Pt2PdMg (P4/mmm, #123)
functional: r2SCAN meta-GGA
volume: 15.2 Å³/atom

IrNiMnV (Pmmm, #47)
functional: r2SCAN meta-GGA
volume: 12.8 Å³/atom

V4Ti2C3S3 (C2/c, #15)
functional: r2SCAN meta-GGA
volume: 11.7 Å³/atom

YNaP2Se6 (P-1, #2)
functional: r²SCAN+rVV10
volume: 25.0 Å³/atom

PuAgLi2Cl6 (R3, #146)
functional: r2SCAN meta-GGA
volume: 23.3 Å³/atom

In2TeO6 (indium tellurate) (Pnnm, #58)
functional: r2SCAN meta-GGA
volume: 13.3 Å³/atom

AgCuSc2 (P4/mmm, #123)
functional: r2SCAN meta-GGA
volume: 18.5 Å³/atom

Pu2O2Cl (P-3m1, #164)
functional: r2SCAN meta-GGA
volume: 19.1 Å³/atom

Fe3CrSn2P6O24 (R3, #146)
functional: r²SCAN+U
volume: 12.7 Å³/atom

Ni2ScP2 (P4/nmm, #129)
functional: r2SCAN meta-GGA
volume: 13.2 Å³/atom

IrRh6Ni5 (Cmmm, #65)
functional: r2SCAN meta-GGA
volume: 12.7 Å³/atom

Au6Ba2GeSi (C2/m, #12)
functional: r2SCAN meta-GGA
volume: 24.0 Å³/atom

cotunnite-type MnF2 (Pnma)
functional: r²SCAN+U
volume: 10.8 Å³/atom
lab value: MnF2 (P42/mnm): volume 13.10 Å³/atom (diffraction)

C16H24CoN6O12 (P-1, #2)
functional: r²SCAN+rVV10
volume: 8.8 Å³/atom

Ir3Ce2Ge5 (Ibam, #72)
functional: r2SCAN meta-GGA
volume: 18.5 Å³/atom

La6SnP2Se3 (C2/m)
functional: r²SCAN+rVV10
volume: 29.3 Å³/atom

Cs4Ge3Br10 (I4/mmm, #139)
functional: r²SCAN+rVV10
volume: 35.1 Å³/atom

SnAu4Pd (C2/m, #12)
functional: r2SCAN meta-GGA
volume: 17.8 Å³/atom

Zn6Au3Ru (P2_1/m, #11)
functional: r2SCAN meta-GGA
volume: 14.9 Å³/atom

HfCoNa2F8 (Cmmm, #65)
functional: r²SCAN+U
volume: 13.8 Å³/atom

Sc5IrPd4 (P4/mmm)
functional: r2SCAN meta-GGA
volume: 17.6 Å³/atom

Sn2NpCsBr8 (P-1, #2)
functional: r²SCAN+rVV10
volume: 37.0 Å³/atom

SnZn5Sc6 (Cmmm, #65)
functional: r2SCAN meta-GGA
volume: 19.1 Å³/atom

Ag2Y6S (P2_1/c, #14)
functional: r2SCAN meta-GGA
volume: 27.6 Å³/atom